compound; space group; case; expt.; method; remark; result
In2TeSe; -; free-standing 2D crystal, +1% biaxial strain in its plane; -; HSE06@PBE; doubtful; ionization potential 5.9 eV
rock-salt BaSe; Fm-3m; at 0.5 GPa; BaSe (Fm-3m) at ambient pressure: highest zone-centre phonon 100 cm⁻¹ (infrared reflection TO mode); PBEsol; without LO-TO splitting; highest zone-center phonon 112 cm-1
RhPtCu2Al8; C222; -; -; PBE; -; formation energy -0.4 eV/atom
CdMnZnS3; Imm2; -1.5% biaxial strain in the (001) plane; -; PBEsol; -; calculated band gap 1.5 eV
tetragonal TlRbSn2I6 (thallium rubidium tin iodide); P4/mmm, tetragonal; -; -; PBEsol; -; volume 46 Å³/atom
monoclinic Sr2InSbN4; C2/m, monoclinic; -; -; PBE; -; mean distance from the Sb site to its 6 nearest neighbours 2.260 Å
orthorhombic Sr-Bi compound SrBi; Cmcm, orthorhombic; -; -; PBEsol; -; "density of states within about 0.2 eV of the Fermi level 0.735 states/eV per atom; mean Fermi velocity 3.996 10⁵ m/s"
L12 Ag3Au; -; -; -; WC; doubtful; mean Fermi velocity 11.12 10⁵ m/s
Ca3NAs; Pnma; -; -; PW91; -; calculated band gap 0.9 eV
NaLaHf2O6; P4/mmm; -; -; PBEsol; -; formation energy -3.3 eV/atom
In6GaAs7; R3m; +1% biaxial strain in the (0001) plane, other dimensions held; -; PBE; -; "energy relative to the unstrained cell 2.049 meV/atom; mean in-plane stress, positive in tension 1.145 GPa"
rhombohedral AuScTe2 (gold scandium telluride); R3m, rhombohedral; -; -; PET-OMat-S (machine-learned potential); -; lowest optical phonon at the zone centre (negative if imaginary) 19.23 cm⁻¹
willemite-II silicon nitride; I-43d, cubic; -; "Si3N4 (P63/m): Poisson's ratio 0.27 (ceramic, 298 K, hot-pressed with Y2O3 sintering aid); Si3N4 (cubic spinel (gamma), Fd-3m): longitudinal speed of sound 12.55 km/s (ceramic, Brillouin scattering); Si3N4 (phase not stated): Vickers hardness 1500 kgf/mm² (ceramic), transverse speed of sound 6.3 km/s, Debye temperature 1248 K"; r²SCAN; -; "Poisson's ratio (Hill average) 0.250; Vickers hardness (empirical estimate) 24.87 GPa; longitudinal speed of sound in a polycrystal 11.91 km/s; transverse speed of sound in a polycrystal 6.875 km/s; elastic Debye temperature 1071 K"
HfZr2TiN4; Pmm2; -0.75% uniaxial strain along [100]; -; PBE; -; "density of states within about 0.2 eV of the Fermi level 0.372 states/eV per atom; energy relative to the unstrained cell 0.692 meV/atom; uniaxial stress, positive in tension -2.592 GPa"
monoclinic TaSi3C4; Cm, monoclinic; +1% biaxial strain in the (100) plane; -; AM05; -; density of states within about 0.2 eV of the Fermi level 0.202 states/eV per atom
Sc2AlN3; P-3m1; P3m1 order with 17% unlike pairs; -; rev-vdW-DF2; doubtful: it includes the strain energy of another functional's geometry; energy relative to the P-3m1 order with 33% unlike pairs 2.926 meV/atom